Simulation summary

With vdW-DF-cx, we obtain for cubic ordered Na0.25Li0.75H in Pm-3m a formation energy of -0.39 eV/atom.
Calculations on a neutral antimony-on-arsenic antisite in monoclinic ordered InP0.5As0.25Sb0.25 in Pm (32-atom cell) with HSE06 yield a calculated ε(lowest unoccupied) − ε(highest occupied) of 0.174 eV.
Calculations on Mo substituting for Mn in Mn in Fm-3m (12.5% Mo) with r2SCAN (remark: doubtful: the cells may be in different spin or electronic states, so their differences needn't come from the stated change) yield a density of states within about 0.4 eV of the Fermi energy of 0.906 states/eV per atom, a spin polarization ratio near the Fermi energy of -27.73 %, a net μ_spin per cell of 21.03 μ_B and a maximum spin magnetic moment on a single atom of 3.395 μ_B.
Calculations on a 2D slab of trigonal RhAsI in P3m1 (3 layers) with LDA yield a density of states within about 0.2 eV of the Fermi energy of 0.559 states/eV per atom.
Calculations on a neutral molybdenum-on-selenium antisite (site 2 of 7) in monoclinic ordered W0.5Mo0.5Se1.75Te0.25 in Pm (24-atom cell, from the pure elements) with PBE (remark: doubtful: it includes the strain energy of another functional's geometry) yield a formation enthalpy of 4.56 eV.
With PBE+D3, we obtain for a 2D slab of monoclinic AgGaBr4 in C2/m (2 layers) a me* of 0.50 m_e.
Calculations on a neutral tellurium-on-germanium antisite in alpha-GeTe (under +1.6% of biaxial strain in the (0001) plane, 32-atom cell, Ge-rich) with PBEsol yield a formation enthalpy of 0.75 eV.
Calculations on a neutral vacant selenium site in rhombohedral ordered PbS0.5Se0.5 in R-3m (28-atom cell) with LDA yield a calculated widest DOS gap near the Fermi level EF of 0.299 eV and a calculated ε(lowest unoccupied) − ε(highest occupied) of 0.299 eV. In the lab, undoped PbS0.5Se0.5 (alloy, Fm-3m) shows a band gap of 0.33 eV (300 K).
Calculations on a neutral silicon-on-molybdenum antisite in trigonal MoSi3C4 in P3m1 (32-atom cell, from the pure elements) with PW91 (remark: doubtful: it includes the strain energy of another functional's geometry) yield a formation enthalpy of -1.07 eV.
With PBE, we obtain for tetragonal ordered Mn3Fe3GaAs0.5P0.5 in I-42m (remark: doubtful: it includes the strain energy of another functional's geometry) a formation energy of -0.08 eV/atom.
With PBE0@PBE, we obtain for monoclinic In3Se2S in Cm a calculated lowest direct bandgap of 1.830 eV.
Calculations on triclinic ordered Mg0.25Zn0.75SiN2 in P1 with B3LYP (remark: doubtful: it includes the strain energy of another functional's geometry) yield a mixing energy relative to ZnSiN2 and MgSiN2 in the Pna21 structure of -2.765 meV/atom.
Calculations on the (010) surface of TiPdSi2 in P21/m (7.0 Å film) with vdW-DF-cx yield a WF of 4.39 eV.
Calculations on the (110) surface of tetragonal TaTiC2 in P4/mmm (6.6 Å film) with PBEsol yield an average distance from each atom to its closest neighbor of 2.131 angstrom, a slab thickness between the outermost nuclei of 4.485 angstrom and a shortest nearest-neighbor distance of 2.069 angstrom.
Calculations on tetragonal Ba3Sr3GaBiO2 in P-4m2 with r2SCAN yield a mass density of 5.538 g/cc, an average distance from each atom to its closest neighbor of 2.820 angstrom, a lattice parameter along the a axis of 5.283 angstrom, a length of lattice vector c of 10.59 angstrom, a mean bond length at the Ba site for 2-fold coordination of 2.718 angstrom and a mean bond length at the Sr site for 2-fold coordination of 2.592 angstrom.
Calculations on a neutral vacant silicon site (site 1 of 3) in tetragonal ordered LuSi2Ta0.5Nb0.5O8 in P-4m2 (24-atom cell) with rSCAN yield a net μ_spin per cell of 2 μ_B and a maximum spin magnetic moment on a single atom of 0.885 μ_B.
With r2SCAN, we obtain for oxygen-site fluorine (next to 3 V) in monoclinic Al3V3C4O4 in Pm (25% F) a density of states within about 0.4 eV of the Fermi energy of 0.168 states/eV per atom, a spin polarization ratio near the Fermi energy of 53.26 %, a net μ_spin per cell of 3.238 μ_B and a maximum spin magnetic moment on a single atom of 1.400 μ_B.
With PBEsol, we obtain for B4Sb3P in P-43m (remark: doubtful) an ε(0) of 12.2.
With PBE+D3(BJ), we obtain for a (111) surface slab of SrF2 (about 10 Å thick, with Cl for the outermost F) an ionization potential of 8.58 eV.
Calculations on the (001) surface of orthorhombic RhCo2 in Immm (11.5 Å film) with PBEsol (remark: doubtful) yield a density of states within about 0.2 eV of the Fermi energy of 1.413 states/eV per atom.
Calculations on tin-site cadmium (site 1 of 2) in orthorhombic ZrAg5Sn2 in Pmm2 (1 in 8) with r2SCAN yield a substitution energy of 0.20 eV.
Calculations on a 2D slab of W2MoTeS3Se2 with PET-MAD-S 1.6+D3(BJ) (machine-learned potential) yield a formation energy of -0.67 eV/atom.
With LDA, we obtain for a sheet of SnZnTe2 in R3m (2 layers) (remark: doubtful) a CBM depth below vacuum of 5.59 eV.
Calculations on the (10-10) surface of Cu2InAlO4 in P-3m1 (10.6 Å film) with PBEsol yield an average distance from each atom to its closest neighbor of 1.878 angstrom, a slab thickness between the outermost nuclei of 10.43 angstrom and a shortest nearest-neighbor distance of 1.824 angstrom.